Calculated properties

At the vdW-DF3-opt2 level, a (100)-oriented slab of InP (about 14 Å thick) shows an IP of 5.41 eV.

According to HSE06, the (11$\bar{2}$0) NaSe surface (P6$_{3}$/mmc, no. 194) (4.7 Å film) has an IP of 4.57 eV.

At the r²SCAN level, the (311) surface of CaF2 (Fm-3m) (6.5 Å film) shows an IP of 8.37 eV. Experimentally, CaF2 (Fm-3m) has an ionisation energy of 11.96 eV (printed as work function, Fermi energy plus half the gap).

At the r²SCAN level, the (100) Se$_{3}$Sn surface (P2$_{1}$/m, no. 11) (16.8 Å film) shows an IP of 4.70 eV.

At the revTPSS level, the (11$\bar{2}$0) MgPbSe$_{3}$Sn surface (P3m1, no. 156) (6.2 Å film) shows an IP of 4.58 eV.

At the r²SCAN level, a 2D slab of ClCrS (Pmmn, no. 59) (2 layers) shows an IP of 6.81 eV.

According to HSE06, the (001) BeP$_{2}$ surface (P4$_{1}$2$_{1}$2, no. 92) (8.5 Å film) has an IP of 5.92 eV.

According to HSE06, the (110) CuSScSe surface (C2/m, no. 12) (10.7 Å film) has an IP of 6.00 eV.

At the PBEsol level, the (010) surface of YbTaO4 (P2/c) (5.3 Å film) (remark: 4f levels left out) shows an IP of 7.85 eV.

According to HSEsol, the (100) Br$_{4}$HgTl$_{2}$ surface (C2/m, no. 12) (11.8 Å film) has an IP of 6.42 eV.

According to r²SCAN, the (101) Hg$_{2}$S$_{4}$Si surface (I$\bar{4}$2m, no. 121) (15.1 Å film) has an IP of 6.44 eV.

According to HSE12s, a sheet of NpO2F2 (R-3m) (1 layer) has an IP of 10.67 eV.

At the HSE12 level, the (100) CoI$_{2}$O$_{6}$ surface (P2$_{1}$, no. 4) (10.8 Å film) shows an IP of 7.43 eV.

According to BEEF-vdW, the (100) GaI$_{4}$Na$_{3}$ surface (I4/mmm, no. 139) (16.0 Å film) has an IP of 5.27 eV.

At the HSE06 level, the (010) O$_{2}$Sr surface (C2/c, no. 15) (3.8 Å film) shows an IP of 5.54 eV.

At the PBEsol level, the (010) Cl$_{3}$FK$_{2}$V surface (Immm, no. 71) (4.9 Å film) (remark: not the ground state) shows an IP of 2.74 eV.

According to HSE06, the (100) alpha-Na$_{2}$O$_{4}$U surface (14.2 Å film) has an IP of 6.71 eV.

At the LDA level, the (010) GeO$_{4}$Zr surface (P2$_{1}$/c, no. 14) (9.3 Å film) shows an IP of 7.88 eV.

According to r²SCAN, the (110) ordered HgSe$_{0.5}$Te$_{0.5}$ surface (Pmn2$_{1}$, no. 31) (12.0 Å film) (remark: doubtful: the cells may differ in a second way, such as a distortion that only some of them made, so their differences needn't come from the stated change) has an IP of 5.59 eV.

According to HSE06, the (10$\bar{1}$0) KNaRbSb surface (P$\bar{3}$m1, no. 164) (4.9 Å film) has an IP of 1.88 eV.

According to LDA, the (100) HOSeY surface (P2$_{1}$/m, no. 11) (10.3 Å film) has an IP of 5.37 eV.

According to r²SCAN, the (11$\bar{2}$0) Bi$_{2}$O$_{6}$Zn surface (P$\bar{3}$1m, no. 162) (10.9 Å film) has an IP of 8.04 eV.

According to PBEsol, the (10$\bar{1}$0) HNSr$_{2}$ surface (R$\bar{3}$m, no. 166) (5.4 Å film) has an IP of 2.21 eV.

At the r²SCAN+rVV10 level, the (110) Br$_{4}$Cl$_{2}$ReTl$_{2}$ surface (C2/m, no. 12) (11.5 Å film) (remark: not the ground state) shows an IP of 6.05 eV.

According to HISS+SOC, the (100) GaInTe$_{3}$ surface (C2, no. 5) (12.8 Å film) has an IP of 5.27 eV.

At the HSE06 level, the (010) surface of Pb2Sn2SeTe3 (C2/m) (11.1 Å film) shows an IP of 4.52 eV.

At the r²SCAN level, the (110) ordered Cd$_{0.5}$Zn$_{0.5}$Te surface (Pmc2$_{1}$, no. 26) (7.7 Å film) shows an IP of 5.52 eV.

At the HSE03 level, the (100) surface of Rb2KOCl (Cmcm) (4.1 Å film) shows an IP of 2.40 eV.

At the r²SCAN+rVV10 level, the (11-20) surface of Al5P3AsSb (R3m) (6.0 Å film) shows an IP of 5.34 eV.

According to HSE06, the (100) surface of BaCuSeF (P4/nmm) (4.2 Å film) has an IP of 4.37 eV. When BaCuSeF (P4/nmm) is measured, the ionisation energy is 5.17 eV (film, XPS/UPS).

At the HSEsol level, the (010) CSi$_{6}$Sn surface (Cm, no. 8) (3.6 Å film) shows an IP of 5.08 eV.

According to PBEsol+D3, a sheet of In2Ga2S3Se (remark: doubtful) has an IP of 6.15 eV.